crystal & space group & method & result & expt. \\
\hline
Ca$_{5}$Ge$_{3}$O$_{11}$ & P$\bar{1}$ & HSE06 & cell length a 6.992 Å; cell length b 6.996 Å; unit-cell parameter c 11.05 Å & c = 10.998 Å (single crystal, single-crystal X-ray diffraction, on the paper's own axes) \\
HgZn$_{2}$Te$_{3}$ & Cc & r2SCAN & cell length a 7.658 Å; cell length b 13.30 Å; unit-cell parameter c 7.652 Å; β angle of the conventional unit cell 109.3 ° & - \\